{"formula": "ordered Mo₀.₅W₀.₅C", "sg": "R-3m, rhombohedral", "xc": "WC", "near-Fermi-level density of states (DOS, window half-width ≈ 0.2 eV) [states/eV per atom]": 0.575, "average Fermi velocity [10⁵ m/s]": 6.180}
{"formula": "fluorite-type LuH₂", "sg": "Fm-3m, cubic", "case": "at 4 GPa", "xc": "DFT (PBEsol)", "near-Fermi-level density of states (DOS, window half-width ≈ 0.2 eV) [states/eV per atom]": 0.187, "average Fermi velocity [10⁵ m/s]": 7.297, "unscreened plasma energy averaged over polarisation directions [eV]": 5.231, "(ρλ)_avg over directions [10⁻¹⁶ Ω m²]": 13.39}
{"formula": "TiCoAg2", "sg": "P4mm", "xc": "PW91", "near-Fermi-level density of states (DOS, window half-width ≈ 0.2 eV) [states/eV per atom]": 0.653, "average Fermi velocity [10⁵ m/s]": 3.357}
{"formula": "ordered In₀.₅Al₀.₅P₀.₅Sb₀.₅", "sg": "P3m1, trigonal", "xc": "DFT (PBEsol)", "near-Fermi-level density of states (DOS, window half-width ≈ 0.2 eV) [states/eV per atom]": 0.091, "polycrystalline shear modulus in the Voigt-Reuss-Hill approximation [GPa]": 25.64, "polycrystalline Young's modulus (Hill) [GPa]": 66.74, "second-order elastic constant C11 [GPa]": 89.01, "second-order elastic constant C12 [GPa]": 40.28, "second-order elastic constant C13 [GPa]": 32.27}
{"formula": "rocksalt CdTe", "sg": "Fm-3m, cubic", "xc": "DFT (PBEsol)", "near-Fermi-level density of states (DOS, window half-width ≈ 0.2 eV) [states/eV per atom]": 0.434, "average Fermi velocity [10⁵ m/s]": 5.798}
{"formula": "cubic ZrC", "case": "+3% biaxial strain in the (001) plane, other dimensions held", "xc": "DFT (PBEsol)", "near-Fermi-level density of states (DOS, window half-width ≈ 0.2 eV) [states/eV per atom]": 0.156, "average Fermi velocity [10⁵ m/s]": 5.448, "unscreened plasma energy averaged over polarisation directions [eV]": 3.171, "Drude ħω_p (ab-plane component) [eV]": 3.200, "intraband plasma energy for polarisation parallel to the c axis [eV]": 3.112, "(ρλ)_avg over directions [10⁻¹⁶ Ω m²]": 30.82}
{"formula": "LaPt2", "sg": "Fd-3m", "case": "on the lattice of YPt2", "xc": "r2SCAN meta-GGA", "near-Fermi-level density of states (DOS, window half-width ≈ 0.2 eV) [states/eV per atom]": 0.349, "unscreened plasma energy averaged over polarisation directions [eV]": 3.203, "(ρλ)_avg over directions [10⁻¹⁶ Ω m²]": 23.54}
{"formula": "VZrC₂", "sg": "P4/mmm, tetragonal", "xc": "DFT-LDA", "near-Fermi-level density of states (DOS, window half-width ≈ 0.2 eV) [states/eV per atom]": 0.472, "average Fermi velocity [10⁵ m/s]": 4.003}
{"formula": "B2 RhY", "sg": "Pm-3m", "xc": "DFT-LDA", "remark": "doubtful", "near-Fermi-level density of states (DOS, window half-width ≈ 0.2 eV) [states/eV per atom]": 0.518, "average Fermi velocity [10⁵ m/s]": 4.891}
{"formula": "ZnPb₂Se₂Te", "sg": "I4/mmm, tetragonal", "case": "on the lattice of Pb2SnSe2Te", "xc": "SCAN", "near-Fermi-level density of states (DOS, window half-width ≈ 0.2 eV) [states/eV per atom]": 0.260}
{"formula": "θ-CuAl₂", "sg": "I4/mcm, tetragonal", "case": "at 3 GPa", "measured": "CuAl2 (I4/mcm) at ambient pressure: shear modulus 41.4 GPa (4.2 K, ultrasonic pulse-echo); CuAl2 (theta phase, I4/mcm) at ambient pressure: Young's modulus 109.9 GPa (4.2 K, pulse-echo-overlap ultrasound)", "xc": "DFT (PBEsol)", "near-Fermi-level density of states (DOS, window half-width ≈ 0.2 eV) [states/eV per atom]": 0.331, "polycrystalline shear modulus in the Voigt-Reuss-Hill approximation [GPa]": 46.87, "polycrystalline Young's modulus (Hill) [GPa]": 124.6, "second-order elastic constant C11 [GPa]": 199.2, "second-order elastic constant C12 [GPa]": 90.42, "second-order elastic constant C13 [GPa]": 75.26}
{"formula": "AlRhRuMo", "sg": "P4mm, tetragonal", "case": "on the lattice of NbRuRhAl", "xc": "r2SCAN meta-GGA", "near-Fermi-level density of states (DOS, window half-width ≈ 0.2 eV) [states/eV per atom]": 0.773, "average Fermi velocity [10⁵ m/s]": 3.647, "unscreened plasma energy averaged over polarisation directions [eV]": 4.920, "Drude ħω_p (ab-plane component) [eV]": 5.356, "intraband plasma energy for polarisation parallel to the c axis [eV]": 3.906, "(ρλ)_avg over directions [10⁻¹⁶ Ω m²]": 9.106}
{"formula": "CaZn2Sb2", "sg": "P-3m1", "case": "at 1.5 GPa", "xc": "DFT-LDA", "near-Fermi-level density of states (DOS, window half-width ≈ 0.2 eV) [states/eV per atom]": 0.047}
{"formula": "hexagonal close-packed La", "case": "-2.25% biaxial strain in the (10-10) plane", "xc": "revTPSS", "near-Fermi-level density of states (DOS, window half-width ≈ 0.2 eV) [states/eV per atom]": 1.777}
{"formula": "B2 AlCo", "xc": "DFT (PBEsol)", "near-Fermi-level density of states (DOS, window half-width ≈ 0.2 eV) [states/eV per atom]": 0.402, "unscreened plasma energy averaged over polarisation directions [eV]": 4.015, "(ρλ)_avg over directions [10⁻¹⁶ Ω m²]": 17.12}
{"formula": "ZrHfSiN₃", "sg": "I4mm, tetragonal", "xc": "DFT (PBEsol)", "near-Fermi-level density of states (DOS, window half-width ≈ 0.2 eV) [states/eV per atom]": 0.135, "unscreened plasma energy averaged over polarisation directions [eV]": 4.425, "Drude ħω_p (ab-plane component) [eV]": 5.191, "intraband plasma energy for polarisation parallel to the c axis [eV]": 2.200, "(ρλ)_avg over directions [10⁻¹⁶ Ω m²]": 20.19, "ρλ perpendicular to the c-axis [10⁻¹⁶ Ω m²]": 14.83}